First-principles data

Crystal & Space group & Case & experiment & Method & Remark & Result \\
\hline
C₆H₁₄AgN₄O₁₂ & P1̄, no. 2 & (001)-plane biaxial strain: +2%, cell clamped out of plane & - & rVV10 & - & energy relative to the unstrained structure 1.398 meV atom⁻¹; average in-plane normal stress (+ tensile, − compressive) 1.125 GPa \\
ordered Al₀.₅Ga₀.₅N & P3̄m1, no. 164 & - & - & RPA@r²SCAN & - & formation enthalpy -0.79 eV atom⁻¹ \\
Nb₂MoAl₇Co & Cm, no. 8 & - & - & PBEsol & - & θ_D from elastic constants 507.4 K \\
AsTaO₄ & P4̄m2, no. 115 & - & - & PBEsol & doubtful & directionally averaged hole effective mass (harmonic mean) 0.832 m_0 \\
Ba4Zn6TlCdSn8 & I-42m & - & - & PET-OMat-S (machine-learned potential) & - & volume per atom 27.8 A^3/atom \\
YbNi₂O₄ & C2/m, no. 12 & - & - & r2SCAN & - & average distance from the Ni site to its 5 nearest neighbors 1.906 Å \\
lanthanum yttrium oxide (LaYO₃) & P2/c, no. 13 & - & - & HISS & - & m_e* 1.40 m_0 \\
AuBiTe & C2/c & +1.6% biaxial strain in the (001) plane & - & PBEsol0 & - & calculated E_gap 0.90 eV \\
Ti3NbFe & C2/m & - & - & MACE-MPA-0 (machine-learned potential) & without LO-TO splitting & maximum zone-center phonon frequency (no LO-TO splitting) 262 cm⁻¹ \\
RbScTe₂ & R3̄m, no. 166 & - & - & PET-OMat-S (machine-learned potential) & - & c44 18.51 GPa; Poisson's ratio ν_H in the Hill approximation 0.248; polycrystalline longitudinal sound velocity 3.376 km/s; shear sound speed (polycrystalline) 1.953 km/s; θ_D from elastic constants 197.8 K \\
orthorhombic potassium aluminate & - & -1.6% equibiaxial strain in (001) & - & r²SCAN+rVV10 & doubtful & directionally averaged hole effective mass (harmonic mean) 3.210 m_0 \\
MgGa2Se2S2 & C2 & - & - & PBEsol & doubtful & directionally averaged hole effective mass (harmonic mean) 0.464 m_0 \\
FeIrPt₆ & I4/mmm, no. 139 & -1% equibiaxial strain in (001) & - & PBEsol & - & volume per atom 14.4 A^3/atom \\
Y₂Ni₂Sn & Immm, no. 71 & - & - & MACE-MPA-0 (machine-learned potential) & - & volume per atom 20.1 A^3/atom \\
MnPt₇ & I4/mmm, no. 139 & - & - & r2SCAN & - & DOS near E_F (about ±0.2 eV) 0.924 states/eV per atom; spin polarisation in the vicinity of the Fermi level 19.25 %; largest local spin magnetic moment μ_spin 4.065 Bohr magnetons \\
GdBi₂O₄Cl & P4/mmm, no. 123 & -2% equibiaxial strain in (001) & - & HSE06 & - & lowest ω_opt(Γ) (< 0 if imaginary) 59.85 cm⁻¹ \\
wurtzite MgS & P63mc & started as wurtzite & MgS (Fm-3m): volume 17.61 Å³/atom (diffraction) & r²SCAN-L & - & volume per atom 22.2 A^3/atom \\
Na2UO3 & C2/m & - & - & r2SCAN & - & volume per atom 14.2 A^3/atom \\
TaCu₅ & C2/m, no. 12 & - & - & MACE-MPA-0 (machine-learned potential) & - & lowest ω_opt(Γ) (< 0 if imaginary) 68.09 cm⁻¹ \\
C₄H₁₂Br₄FeP & F4̄3m, no. 216 & - & - & r2SCAN & - & magnetization M 0.23 μB/atom \\
Nb₄Li₃ & P6/mmm, no. 191 & - & - & LDA & - & formation enthalpy 0.41 eV atom⁻¹ \\
MnPt3Ni4 & P4/mmm & -0.5% biaxial strain in the (001) plane & - & LDA & not the ground state; doubtful & magneto-crystalline anisotropy energy per atom (positive values indicate an easy axis) 0.106 meV atom⁻¹; K_u 1.420 MJ/m³; element-resolved orbital moment for the most magnetic element 0.008 Bohr magnetons; energy relative to the unstrained structure -2.605 meV atom⁻¹; average in-plane normal stress (+ tensile, − compressive) 2.740 GPa \\
KBiSn₂O₆ & R3, no. 146 & - & - & PET-MAD-S 1.6 (machine-learned potential) & - & c44 72.72 GPa; Poisson's ratio ν_H in the Hill approximation 0.267; polycrystalline longitudinal sound velocity 5.589 km/s; shear sound speed (polycrystalline) 3.151 km/s; θ_D from elastic constants 438.0 K \\
CdHg2ZnTe4 & I-4 & - & - & Stillinger-Weber (force field) & - & c44 20.39 GPa; Poisson's ratio ν_H in the Hill approximation 0.331; polycrystalline longitudinal sound velocity 3.112 km/s; shear sound speed (polycrystalline) 1.565 km/s; θ_D from elastic constants 164.0 K \\